Computed values

r2SCAN run on Nb₄V₂C₃ (C2/m, no. 12), (110)-oriented surface, 12.0 Å thin film finished: WF = 3.07 eV
LDA run on ordered SnS₁.₄Se₀.₆ (P3m1, no. 156), As-for-S substitution (As(S)) (site 6 of 7), with 14.3% arsenic finished: calculated HOMO-LUMO energy gap ΔEHL = 0.000 eV
r2SCAN run on SrBi₂O₆ (P3̄1m, no. 162), (112̄0)-oriented surface, 8.4 Å thin film finished: surface formation energy = 1.08 J/m2
LDA run on BePdF₆ (R3̄, no. 148), (112̄0)-oriented surface, 4.8 Å thin film finished: calculated VBM–CBM gap = 0.52 eV
TASK run on Mg₂Zn₂S₃Se (Pmm2, no. 25) finished: conduction-band effective mass = 0.28 m₀
rev-vdW-DF2 run on orthorhombic lithium indium diselenide, (010)-oriented surface, 12.6 Å thin film finished: calculated Eg^dir = 1.784 eV [expt.: bulk LiInSe2 (orthorhombic, Pna21): band gap 2.86 eV (direct)]
LDA run on β-Ti₃Au finished: density of states N(E) averaged over approximately EF ± 0.4 eV = 1.044 states/eV per atom
MACE-MPA-0 (machine-learned potential) run on Mg₂SO (P4/mmm, no. 123), (110)-oriented surface, 14.6 Å thin film finished: surface formation energy = -0.25 J/m2
PET-OMat-S (machine-learned potential) run on CuPt (P4/mmm, no. 123) finished: mean atomic volume = 13.8 A^3/atom
PBE+D3(BJ) run on NbWMoS₆ (Cm, no. 8) finished: density of states N(E) averaged over approximately EF ± 0.2 eV = 0.339 states/eV per atom
PBEsol run on ordered Sc₀.₆₂₅Al₀.₃₇₅N (P6̄m2, no. 187), C-for-N substitution (C(N)) (site 1 of 5), with 4.17% carbon (remark: doubtful) finished: net μ_spin per cell = 0.125 Bohr magnetons, maximum site-projected spin moment = 0.047 Bohr magnetons
MACE-MPA-0+D3(BJ) (machine-learned potential) run on YScAl₂N₄ (R3̄m, no. 166), (112̄0)-oriented surface, 7.8 Å thin film finished: surface formation energy = 2.55 J/m2
PBEsol run on GeSi₈C₃ (P3m1, no. 156), neutral Si-site vacancy (V(Si)) (site 3 of 8), 36-atom host supercell, chemical potentials taken from the elemental phases (remark: doubtful) finished: energy of formation = -0.39 eV
PBE0 run on Cd₂AlNbS₆ (R3, no. 146) finished: calculated largest energy gap near the Fermi level = 2.588 eV, calculated HOMO-LUMO energy gap ΔEHL = 2.588 eV
PBE run on zircon-type scandium phosphate, (110)-oriented surface, 9.3 Å thin film (remark: doubtful: it includes the strain energy of another functional's geometry) finished: surface formation energy = 0.72 J/m2
LDA run on W6C5 (C2/m), (110) surface, 8.7 Å film finished: WF = 4.69 eV
r2SCAN run on V₂MoRu (Fm3̄m, no. 225), (110)-oriented surface, 4.2 Å thin film finished: surface formation energy = 2.88 J/m2
PBEsol run on Ti₃MoAl₈ (Imm2, no. 44), Ga-for-Al substitution (Ga(Al)) (site 5 of 8), with 12.5% gallium finished: unit-cell parameter a = 3.883 Å, cell parameter along the b axis = 3.922 Å, lattice parameter c = 24.06 Å, mean dopant–neighbour distance over the 12 closest atoms = 2.797 Å, relative change in mean atomic volume = -0.592 %
PBEsol run on SrSi₂ (strontium disilicide) (P4₃32, no. 212), (001)-oriented surface, 4.9 Å thin film finished: WF = 3.39 eV
revTPSS run on TiO₂ (titanium dioxide) (C2, no. 5), Cl-for-O substitution (Cl(O)) (site 3 of 5), on 1 of 16 sublattice sites finished: net μ_spin per cell = 1 Bohr magnetons, maximum site-projected spin moment = 0.366 Bohr magnetons
r2SCAN run on Pd (palladium) finished: mean atomic volume = 14.9 A^3/atom [expt.: volume 14.71 Å³/atom (diffraction)]
optB88-vdW run on ordered W₀.₅Mo₀.₅Se₂ (C2/m, no. 12), 2D sheet, 2 monolayers finished: CBM depth below vacuum = 4.02 eV
LDA run on PdAuSn₈ (C222, no. 21), (010)-oriented surface, 17.6 Å thin film (remark: doubtful) finished: density of states N(E) averaged over approximately EF ± 0.2 eV = 0.470 states/eV per atom
PBE0@PBE run on B1 magnesium telluride, (110)-oriented surface, 12.5 Å thin film finished: valence band maximum below the vacuum level = 5.62 eV